| Crystal | Space group | observed | Functional | Volume per atom [Å³ per atom] |
|---|---|---|---|---|
| LiCa7Y2BiS4F16 | Cmmm | - | r2SCAN+rVV10 | 14.9 |
| Y3InRh4O12 | Pmc2_1 | - | r2SCAN | 11.3 |
| Pb2PoTe | I4_1/amd | - | r2SCAN+rVV10 | 35.2 |
| nickel(II) sulfide (NiS) | Fm-3m | NiS (R3m): volume 13.96 Å³/atom (diffraction) | r2SCAN | 14.0 |
| tenorite (cupric oxide) | - | volume 10.13 Å³/atom (diffraction) | HSE06 | 10.8 |
| Al3NbO6 | P6_3/mmc | - | r2SCAN+rVV10 | 9.6 |
| CoRhAl6 | P-6m2 | - | r2SCAN | 14.5 |
| LaTaO4 | P2/c | LaTaO4 (Cmc21): volume 13.61 Å³/atom (diffraction) | r2SCAN | 13.8 |
| BiIn2S4 | Imma | - | r2SCAN+rVV10 | 25.6 |
| BeAlBS4 | I-4 | - | r2SCAN | 16.9 |
| SrThOs2Ir2Si4 | P-4m2 | - | r2SCAN | 17.7 |
| LiCaSn | P6_3/mmc | - | PBEsol | 24.1 |
| RaPbDyTaO6 | P2_1/c | - | r2SCAN | 15.4 |
| CuTeCl5 | C2 | - | r2SCAN+U+rVV10 | 25.1 |
| Mg3Rh4Al | Im-3m | - | r2SCAN | 14.2 |
| Si3B4O12 | Fdd2 | - | r2SCAN+rVV10 | 12.7 |